(1 1 1)-oriented cubic Pd surface [Fm-3m], 11.2 Å film by PBE → work function 5.22 eV; vs expt.: work function = 5.55 eV ((111) face)
CrSi [P213] by PET-OMat-S (machine-learned potential) → volume 12.1 Å³ per atom; vs expt.: volume = 12.33 Å³/atom (diffraction)
(0 1 0)-oriented monoclinic ordered Cd0.75Zn0.25Se surface [Cm], 4.2 Å film by rSCAN → calculated smallest direct gap 2.630 eV
(0001)-oriented 4H-Ge surface, 20.0 Å film, hydrogen-capped by HSEsol → electron affinity 4.04 eV
orthorhombic ordered W0.5Mo0.5Te2 [Pmma] by LDA (remark: doubtful) → electron effective mass 0.48 electron masses
trigonal Li2InGa2As (lithium indium gallium arsenide) [P3m1], silicon-on-gallium substitution (next to 1 As, 3 In and 3 Li), 1 in 12 by PBEsol → lattice constant a 4.398 Å, lattice constant c 6.819 Å, mean distance from the doped site to its 7 nearest neighbours 2.679 Å, change in volume per atom -0.413 %
MoRuN2 [P63/mmc], (11-20) surface, 7.2 Å film by PW91 → work function 4.50 eV
ordered Sb2S1.5Te1.5, bromine-on-tellurium substitution (site 1 of 3) in a sheet, 1 in 6 by r2SCAN+D4 (remark: doubtful: it includes the strain energy of another functional's geometry) → substitution energy -0.21 eV
graphite (C) [P63/mmc], B substituting for C (site 1 of 2), under +3% of biaxial strain in the (0001) plane, 1 in 48 by r2SCAN+rVV10 → calculated gap between filled and empty levels 0.000 eV
Si2N2O [Cmc21], (010) surface, 11.0 Å film by LDA (remark: doubtful: it includes the strain energy of another functional's geometry) → surface energy 2.35 J/m²
CaF2-type CoSi2, gold-on-cobalt substitution, 1 in 8 by PBE (remark: doubtful: it includes the strain energy of another functional's geometry) → substitution energy 1.96 eV
monoclinic Mn-Fe-Pt-Ni compound Mn2Fe2Pt5Ni7 [P2] by PET-OMat-S (machine-learned potential) → shear modulus (Hill average) 90.54 GPa, Young's modulus (Hill average) 229.6 GPa, highest zone-centre vibration of the computed cell 269.2 cm⁻¹, energy of mixing from Fe4Pt5Ni7 and Mn4Pt5Ni7 in the Cmm2 structure -1.012 meV/atom
hexagonal TaWS2Se2 [P-6m2], arsenic-on-sulfur substitution, 25% As by PBE+D3(BJ) → lattice constant a 3.251 Å, lattice constant c 12.65 Å, mean distance from the doped site to its 3 nearest neighbours 2.789 Å, change in volume per atom 0.132 %
(1 0 0)-oriented tetragonal LaCuOTe surface [P4/nmm], 6.3 Å film by PBE → surface energy 0.55 J/m²
(11-20)-oriented rhombohedral Si5CGe4 surface [R3m], 3.8 Å film by LDA → ionization energy 5.12 eV
VCo2Si [Fm-3m], (110) surface, 6.0 Å film by PBE (remark: doubtful) → density of states within about 0.2 eV of the Fermi level 0.897 states/eV per atom, spin polarisation near the Fermi level 15.61 %